Simulation summary

SnSTe (P-3m1) was studied in LAK, where its density of states within about 0.2 eV of the Fermi level equals 0.363 states/eV per atom.
Within PBE, WC-type niobium(III) nitride is found to have an elastic constant C33 of 755.2 GPa and an elastic constant C44 of 207.4 GPa.
Within rVV10, ScGe2SbSe5 (P3m1) (remark: doubtful) is found to have a mean electron mass of 0.54 m_e.
Within MACE-MPA-0 (machine-learned potential), InAlSb2 (P-4m2) (-1% biaxial strain in the (110) plane) is found to have a volume of 32.5 Å³/atom.
Within LDA, 1T-nickel ditelluride (ε_biax = +1% in the (0001) plane) is found to have a density of states within about 0.2 eV of the Fermi level of 0.524 states/eV per atom, a mean Fermi velocity of 6.167 10⁵ m/s, an energy relative to the unstrained cell of 2.072 meV/atom and a mean in-plane stress, positive in tension of 1.437 GPa.
Within PET-OMat-S (machine-learned potential), ordered Cd0.5Hg0.5S (R3m) (remark: without LO-TO splitting) is found to have a top optical phonon of 275 cm-1.
IrCoSi2 (P2_1) was studied in HSE03, where its calculated band gap equals 0.00 eV.
CuGaPCl (I2_12_12_1) was studied in PBE, where its mean electron mass equals 0.19 m_e.
Within HSE06, Hf2MoTiO8 (Pm) (remark: not the ground state) is found to have a largest spin moment on one atom of 1.092 μB.
Sr2ZrHfO6 (P4/mbm) was studied in PBEsol, where its energy of formation equals -3.40 eV/atom.
Within LDA, face-centered cubic platinum (ε_biax = +2.4% in the (111) plane) is found to have a volume of 15.2 Å³/atom. In experiments on unstrained Pt (Fm-3m), the volume is 15.09 Å³/atom (diffraction).
Within PBE+D3(BJ), VPtSe4 (P-3m1) (at the lattice parameters of SnPtSe4) is found to have a density of states within about 0.2 eV of the Fermi level of 0.596 states/eV per atom, a spin polarisation near the Fermi level of 78.66 % and a largest spin moment on one atom of 1.481 μB.
Within PBE, ScTaO4 (scandium orthotantalate) (Cmmm) (-3.6% biaxial strain in (001), no Poisson relaxation) is found to have a calculated band gap of 2.68 eV.
TaNbC (P3m1) (ε_biax = -1.5% in the (11-20) plane) was studied in SevenNet-l3i5 (machine-learned potential), where its volume equals 14.0 Å³/atom.
Within RPBE, InAu2N (P4/mmm) is found to have a lowest optical phonon at the zone centre (negative if imaginary) of -244.2 cm⁻¹.
HfTaNb2N4 (P2/m) (pressurized to 10 GPa) was studied in r²SCAN, where its lattice constant a equals 5.373 Å, its lattice constant b equals 3.108 Å, its lattice constant c equals 5.385 Å, its density equals 11.77 g/cm³, its mean distance to the nearest neighbour equals 2.180 Å and its shortest distance from Hf to its first shell of neighbours equals 2.177 Å.
ordered Ge0.2Si0.8C (I-4m2) was studied in LDA, where its hole mass (harmonic mean over directions) equals 0.471 m_e.
InB5N3Sb3 (C2) was studied in r2SCAN+rVV10, where its hole mass (harmonic mean over directions) equals 0.230 m_e.
ordered MnSe0.25Te0.75 (P4mm) (ε_biax = +0.5% in the (001) plane) was studied in r2SCAN+rVV10, where its largest spin moment on one atom equals 4.031 μB.
Within PBE, Li2NbPO6 (R3) (remark: without LO-TO splitting) is found to have a top optical phonon of 775 cm-1.
Within LDA, CuO (copper monoxide) (P6_3/mmc) (remark: doubtful: it relaxed to a cell whose proportions differ from the given one's by over 8%) is found to have a density of states within about 0.4 eV of the Fermi level of 0.948 states/eV per atom.
Within r²SCAN, AgTa3O8 (Pmmn) (remark: doubtful) is found to have a hole mass (harmonic mean over directions) of 3.500 m_e.
Within LDA, ordered Ge0.375Si0.625 (Cm) (under uniaxial strain of +2% in the [100] direction) is found to have a volume of 20.9 Å³/atom.
MgGeSe2 (P4mm) was studied in rVV10, where its density equals 4.027 g/cm³, its mean distance to the nearest neighbour equals 2.656 Å, its lattice constant a equals 5.086 Å, its lattice constant c equals 4.064 Å and its mean distance from the Mg site to its 4 nearest neighbours equals 2.607 Å.